Simulation summary

Experimentally, Fe1 Nd1 O3 (Pnma) has a formation enthalpy of -1358 kJ/mol (298.15 K, solid-state electrochemical cells and DSC). PBE+U predicts that Fe1 Nd1 O3 in Pnma, No. 62 has an energy of formation of -2.71 eV per atom. Measurements on RbC8 (Fddd) find a formation enthalpy of -11.6 kcal/mol, or -0.0559 eV/atom (298 K). PBEsol predicts that stage-1 RbC8 has an energy of formation of -0.06 eV per atom. In experiments on BiSBr (Pnma), the formation enthalpy is -0.581 eV per atom (give or take 0.02, at 298 K, from decomposition pressures). r²SCAN+D3 predicts that demicheleite-(Br) (BiSBr) has an energy of formation of -0.65 eV per atom. r²SCAN+D4 predicts that zinc-blende CuF has an energy of formation of -0.91 eV per atom. BLYP predicts that Pb4FeSb6S14 in P21/c (remark: it relaxed far from the starting structure) has an energy of formation of -0.35 eV per atom. Measurements on AuSn4 (Aea2) find a formation enthalpy of -39.5 kJ/mol, or -0.08188 eV/atom (solution calorimetry). r²SCAN, corrected for spin-orbit coupling predicts that η-AuSn4 in Ccce, No. 68 has an energy of formation of 0.02 eV per atom. As measured, YGa (Cmcm) has a formation enthalpy of -140 kJ/mol (powder, high-temperature direct synthesis calorimetry). r²SCAN0 gives YGa in Cmcm an energy of formation of -0.80 eV per atom. In experiments on Cd3P2 (P42/nmc), the formation enthalpy is -27.4 kcal/mol (298 K). PBEsol predicts that alpha-Cd3P2 in P42/nmc, No. 137 has an energy of formation of -0.04 eV per atom. Experimentally, B3 Na1 O5 (P21/c) has a formation enthalpy of -2299.1 kJ/mol (monoclinic, 298 K). BEEF-vdW, with its ensemble's spread gives B3 Na1 O5 in P21/c, No. 14 an energy of formation of -2.38 eV per atom. In experiments on CaS (Fm-3m), the formation enthalpy is -476 kJ/mol (298 K). BEEF-vdW, with its ensemble's spread gives rock-salt CaS an energy of formation of -2.25 eV per atom. r²SCAN+D3 predicts that MnPt in P4/mmm has an energy of formation of -0.75 eV per atom. r²SCAN-L gives B1 Co2 in I4/mcm, No. 140 an energy of formation of -0.20 eV per atom. Experiment gives WTe2 (Pmn21) a formation enthalpy of -38 kJ/mol (single crystal, 298.15 K, fluorine combustion calorimetry). r²SCAN+rVV10 gives orthorhombic WTe2 an energy of formation of -0.12 eV per atom. Experiment gives CuInTe2 (I-42d) a formation enthalpy of -107.1 kJ/mol. HSEsol gives CuInTe2 in I-42d an energy of formation of -0.40 eV per atom. Experimentally, Cl2 Cr1 (Pnnm) has a formation enthalpy of -395.4 kJ/mol (orthorhombic, 298 K). r²SCAN+U predicts that Cl2 Cr1 in Pnnm, No. 58 has an energy of formation of -1.35 eV per atom. SCAN predicts that Ba2 Cl2 Cu3 O4 in I4/mmm, No. 139 has an energy of formation of -1.81 eV per atom.